First-principles data

Q: What does r2SCAN give for a (11-20) slab of Y₄C₂Te (space group #166) (d_slab = 7.4 Å)?
A: The electronic density of states near the Fermi level (within about 0.2 eV) is 0.275 states/eV per atom.

Task: estimate the HSE06 result for a neutral Zr-on-Ge antisite in Zr5Ge2Sb (space group Fmmm) (32-atom cell).
Answer: electronic density of states near the Fermi level (within about 0.4 eV) 0.609 states/eV per atom

Q: What does HSE06 give for a (10-10) slab of Zr₃Ti₃GeSi₂ (space group #189) (d_slab = 6.1 Å)?
A: The electronic density of states near the Fermi level (within about 0.2 eV) is 0.944 states/eV per atom.

Q: What does PET-MAD-S 1.6 (machine-learned potential) give for ordered Hf₀.₄Zr₀.₆N (space group #139)?
A: The Hill-averaged shear modulus G_H is 131.8 GPa, the isotropic Young's modulus in the Voigt–Reuss–Hill (VRH) scheme is 328.2 GPa, the single-crystal elastic constant C11 is 380.6 GPa, the single-crystal elastic constant C12 is 188.6 GPa, the single-crystal elastic constant C13 is 76.32 GPa and the single-crystal elastic constant C33 is 492.6 GPa.

Q: What does r2SCAN give for silver incorporated on the copper sublattice in Cu₂InFeSe₄ (space group #121) (substitution level 1/8)?
A: The ΔE_sub is 0.28 eV.

Task: estimate the HSE06 result for a (010) slab of In₅PAs₃Sb (space group #44) (d_slab = 8.7 Å).
Answer: VBM depth below vacuum 5.07 eV

Task: estimate the HISS result for a (010)-oriented slab of K₂NaGaAs₂ (approximately 7 Å thick, with Rb on the outermost K sites).
Answer: theoretical band gap 1.19 eV

Experimentally, HfGeO4 (I41/a) has a volume of 10.34 Å³/atom (diffraction).
Task: estimate the MACE-MPA-0 (machine-learned potential) result for HfGeO₄ (space group #125).
Answer: volume per atom 10.4 Å³/atom

Task: estimate the r2SCAN result for Ag substituting for Pt (14-fold site) in CaSc2Pt3 (space group P4/mmm) (1 in 12).
Answer: electronic density of states near the Fermi level (within about 0.4 eV) 0.503 states/eV per atom

Task: estimate the MACE-MPA-0 (machine-learned potential) result for a neutral I vacancy (next to 6 Cs) in Cs3MnI5 (space group I4/mcm) (36-atom cell, from the pure elements).
Answer: formation energy E_f 1.71 eV

Task: estimate the PBEsol+DMFT result for the (001) surface of MnAl2Ge (space group Cmcm) (15.7 Å film).
Answer: largest long-lived d-shell local moment in the paramagnetic state 0.742 Bohr magnetons, maximum equal-time d-shell moment 2.043 Bohr magnetons and ratio of the quasiparticle effective mass to the band mass 1.917

Q: What does HSE06 give for HfTa₂Ge₂ (space group #127) (remark: doubtful: it includes the strain energy of another functional's geometry)?
A: The formation energy is -0.53 eV atom⁻¹.

Q: What does r2SCAN give for zinc incorporated on the cobalt sublattice in Fe₅Co (space group #164) (x_Zn = 12.5%) (remark: doubtful: the cells may be in different spin or electronic states, so their differences needn't come from the stated change)?
A: The average of the 12 shortest interatomic distances from the doping site is 2.557 Å.

Q: What does SCAN+rVV10 give for La substituting for Ba (10-fold site) in Ba3VO5 (space group I4/mcm) (1 in 12) (remark: doubtful: it includes the strain energy of another functional's geometry)?
A: The ΔE_sub is 0.31 eV.

Task: estimate the r2SCAN-L result for a (010) slab of V₅Ge (space group #65) (d_slab = 6.1 Å).
Answer: electronic density of states near the Fermi level (within about 0.2 eV) 1.701 states/eV per atom

Task: estimate the PBEsol result for a (11-20) slab of Y₂CuAl₃ (space group #156) (d_slab = 8.9 Å).
Answer: electronic density of states near the Fermi level (within about 0.2 eV) 0.777 states/eV per atom

Task: estimate the HLE16 result for HgMg3Te4 (space group Cm).
Answer: m_e* 0.18 m₀

Task: estimate the PBEsol+D3 result for a neutral lanthanum-on-gallium antisite in rhombohedral LaGaO₃ (30-atom supercell, elemental reference states) (remark: doubtful: it includes the strain energy of another functional's geometry).
Answer: formation energy E_f -0.32 eV

Task: estimate the LDA result for a (101) slab of RuCu₂Al₃ (space group #123) (d_slab = 14.2 Å).
Answer: vacuum work function 4.67 eV

Q: What does BEEF-vdW give for a (110) slab of ZrRuNiIn (space group #216) (d_slab = 9.0 Å)?
A: The vacuum work function is 4.23 eV.

Q: What does HSE06 give for Zr₄AlC₃ (space group #194)?
A: The electronic density of states near the Fermi level (within about 0.4 eV) is 0.197 states/eV per atom.

Q: What does optB88-vdW give for BaMg₁₁Zn (space group #12)?
A: The electronic density of states near the Fermi level (within about 0.4 eV) is 0.410 states/eV per atom.

Task: estimate the HSE06 result for CoPtNi₃Al₃ (space group #99).
Answer: electronic density of states near the Fermi level (within about 0.2 eV) 0.337 states/eV per atom

Q: What does HSE06 give for BaPd4Ge4 (space group I4/m)?
A: The electronic density of states near the Fermi level (within about 0.2 eV) is 0.235 states/eV per atom.